Simulation summary

anticotunnite Mg$_2$Si, +0.8% uniaxial strain along [001]
functional: BEEF-vdW
mean atomic volume: 19.8 Å^3/atom
expt.: unstrained Mg2Si (Fm-3m): volume 21.22 Å³/atom (diffraction)

Zr2RhNiCu2In2 [P-4m2]
functional: r2SCAN
mean atomic volume: 16.3 Å^3/atom

W$_5$V$_4$ [I4/mmm]
functional: PBEsol
mean atomic volume: 14.4 Å^3/atom

HgMo$_3$ [Pm$\bar{3}$n]
functional: r2SCAN+rVV10
mean atomic volume: 16.4 Å^3/atom

COTe [R3m], +1% uniaxial strain along [11-20]
functional: HSE06+D3
mean atomic volume: 30.4 Å^3/atom

ZnHg$_3$S$_2$Te$_2$ [P3m1]
functional: PBEsol
mean atomic volume: 28.3 Å^3/atom

monoclinic ZrO$_2$
functional: MACE-MPA-0 (machine-learned potential)
mean atomic volume: 12.3 Å^3/atom
expt.: volume 11.88 Å³/atom (diffraction)

IrNb$_3$ [Pm$\bar{3}$n]
functional: rMS-RPBEl
mean atomic volume: 16.9 Å^3/atom
expt.: volume 16.92 Å³/atom (diffraction)

CH7N7O4 [Pc]
functional: rVV10
mean atomic volume: 9.0 Å^3/atom
expt.: volume 9.59 Å³/atom (293 K, diffraction)

Mn$_5$Si$_3$ [P6$_3$/mcm], -1% biaxial strain in the (0001) plane
functional: PET-MAD-S 1.6 (machine-learned potential)
mean atomic volume: 10.7 Å^3/atom
expt.: unstrained Mn5Si3 (P63/mcm): volume 12.38 Å³/atom (diffraction)

CuPt$_{12}$Ti$_3$ [P4/mmm]
functional: HSE06
mean atomic volume: 14.8 Å^3/atom

TiCoGa2 [Cmcm]
functional: r2SCAN
mean atomic volume: 13.9 Å^3/atom

NpNi2Si2 [I4/mmm]
functional: PBEsol
mean atomic volume: 14.3 Å^3/atom

Nb3B2 [P4/mbm], +2% uniaxial strain along [110]
functional: PBEsol
mean atomic volume: 12.5 Å^3/atom

BaGeAs2O8 [C2/m], -0.8% biaxial strain in the (001) plane
functional: PET-OMAD-S+D3(BJ) (machine-learned potential)
mean atomic volume: 13.5 Å^3/atom

MgHfNbC [P2/m]
functional: r2SCAN+SOC
mean atomic volume: 16.9 Å^3/atom

Cu$_4$Nb [R$\bar{3}$m]
functional: PET-OMat-S (machine-learned potential)
mean atomic volume: 13.5 Å^3/atom

Hg3Zn5S6Te2 [P3m1], -0.5% uniaxial strain along [0001]
functional: r2SCAN
mean atomic volume: 24.1 Å^3/atom

Pt$_4$VSi$_5$ [P3m1]
functional: r2SCAN+SOC
mean atomic volume: 16.1 Å^3/atom

Sn$_4$Zn$_2$Ba$_3$ [C2/m], +1% biaxial strain in the (001) plane
functional: PBEsol
mean atomic volume: 32.0 Å^3/atom

stannite Cu2HgSnSe4 [I-42m], +1.2% biaxial strain in the (001) plane
functional: PBEsol
mean atomic volume: 24.4 Å^3/atom
expt.: unstrained Cu2HgSnSe4 (I-42m): volume 24.25 Å³/atom (diffraction)

Ru$_4$WV$_5$ [P4/mmm]
functional: r2SCAN+rVV10
mean atomic volume: 13.5 Å^3/atom

MoMnFeZn [F-43m]
functional: PET-OMat-S (machine-learned potential)
mean atomic volume: 12.5 Å^3/atom

Co$_3$Ir$_3$Mo$_2$ [Pm]
functional: PET-OMat-S (machine-learned potential)
mean atomic volume: 13.2 Å^3/atom